Calculated properties

Q: What does r2SCAN give for Co3Ge (P63/mmc)?
A: The formation enthalpy is 0.06 eV atom⁻¹.

Q: What does HSE06 give for cubic BAs?
A: The formation enthalpy is -0.11 eV atom⁻¹.

Q: What does r2SCAN give for Ga1 Lu1 O6 Zn3 (R3m)?
A: The formation enthalpy is -2.23 eV atom⁻¹.

Task: estimate the r2SCAN result for Cu1 Ga1 Hf1 (P63/mmc).
Answer: formation enthalpy -0.42 eV atom⁻¹

Task: estimate the optB86b-vdW result for K1 Te4 Zr2 (R-3m).
Answer: formation enthalpy -0.96 eV atom⁻¹

Q: What does r2SCAN+U give for Sr2CrNbO6 (P63/mmc)?
A: The formation enthalpy is -3.10 eV atom⁻¹.

Task: estimate the r2SCAN+rVV10 result for stibnite (Sb2S3) (Pnma).
Answer: formation enthalpy -0.29 eV atom⁻¹
In experiments on it, the formation enthalpy is -36 kcal/mol, or -0.312 eV/atom (298 K).

Q: What does r2SCAN+rVV10 give for Ga2GeO5 (Pnnm)?
A: The formation enthalpy is -2.02 eV atom⁻¹.

Task: estimate the r2SCAN+U result for Cu3 O14 V4 Zn1 (P1).
Answer: formation enthalpy -1.88 eV atom⁻¹

Task: estimate the r2SCAN result for Dy2O2(SO4) (C2/c).
Answer: formation enthalpy -2.98 eV atom⁻¹

Task: estimate the r2SCAN result for Cu1 In1 Pt2 (P4/mmm).
Answer: formation enthalpy -0.43 eV atom⁻¹

Q: What does rev-vdW-DF2 give for 2H-TaSe2 (P63/mmc)?
A: The formation enthalpy is -0.81 eV atom⁻¹.

Q: What does r2SCAN+rVV10 give for Ca2CuN2 (I4/mmm)?
A: The formation enthalpy is -0.75 eV atom⁻¹.

Q: What does r2SCAN+rVV10 give for orthorhombic YVO3?
A: The formation enthalpy is -3.37 eV atom⁻¹.

Task: estimate the r2SCAN result for Sc4 Se3 Si1 (I4/mmm).
Answer: formation enthalpy -1.62 eV atom⁻¹

Q: What does r2SCAN give for Cr2 Mg1 Se4 (Fd-3m)?
A: The formation enthalpy is -1.04 eV atom⁻¹.

Task: estimate the HSEsol result for Cd1 Cu2 Se2 Sn1 Te2 (Fmm2).
Answer: formation enthalpy -0.39 eV atom⁻¹

Task: estimate the r2SCAN+rVV10 result for B2 C2 Ca1 (I4/mcm).
Answer: formation enthalpy -0.44 eV atom⁻¹

Task: estimate the r2SCAN result for sulvanite Cu3NbS4.
Answer: formation enthalpy -0.72 eV atom⁻¹

Task: estimate the r2SCAN+U result for O3-type NaCrO2.
Answer: formation enthalpy -2.27 eV atom⁻¹
In the lab, it shows a formation enthalpy of -876.5 kJ/mol (298 K, Kubaschewski's thermochemical tables).

Q: What does optB86b-vdW give for PtTe2 (P-3m1)?
A: The formation enthalpy is -0.38 eV atom⁻¹.
Experimentally, it has a formation enthalpy of -14 kcal/mol (298 K).

Q: What does r2SCAN+rVV10 give for TlYP2Se6 (P21)?
A: The formation enthalpy is -0.76 eV atom⁻¹.

Task: estimate the r2SCAN+rVV10 result for chalcopyrite CdGeAs2 (I-42d).
Answer: formation enthalpy -0.13 eV atom⁻¹
In the lab, it shows a formation enthalpy of -64.8 kJ/mol, or -0.168 eV/atom.

Q: What does r2SCAN give for zinc blende GaN (F-43m)?
A: The formation enthalpy is -0.62 eV atom⁻¹.
Experiment gives GaN (P63mc) a formation enthalpy of -160 kJ/mol (298 K, thermochemical tables).

Q: What does r2SCAN give for ZnAl2O4 spinel?
A: The formation enthalpy is -2.90 eV atom⁻¹.
Experimentally, ZnAl2O4 (Fd-3m) has a formation enthalpy of -493.6 kcal/mol (gahnite, 298 K).

Task: estimate the r2SCAN result for Pb1 S1 Sc2 (R3m).
Answer: formation enthalpy -1.30 eV atom⁻¹

Q: What does r2SCAN+U give for O7 Tb2 V2 (Fd-3m)?
A: The formation enthalpy is -3.22 eV atom⁻¹.

Q: What does r2SCAN give for F6 Mg1 Ni1 (R-3)?
A: The formation enthalpy is -2.50 eV atom⁻¹.

Task: estimate the r2SCAN result for Ga3 Gd1 Ni1 (I4mm).
Answer: formation enthalpy -0.62 eV atom⁻¹

Task: estimate the r2SCAN result for Hf2CdN (Cmcm).
Answer: formation enthalpy -1.01 eV atom⁻¹

Task: estimate the r2SCAN result for B4 Ir1 Nd2 Ru3 (P-4m2).
Answer: formation enthalpy -0.60 eV atom⁻¹

Task: estimate the HSE06+D3 result for Br1 F3 Ge1 (Cmc21).
Answer: formation enthalpy -2.00 eV atom⁻¹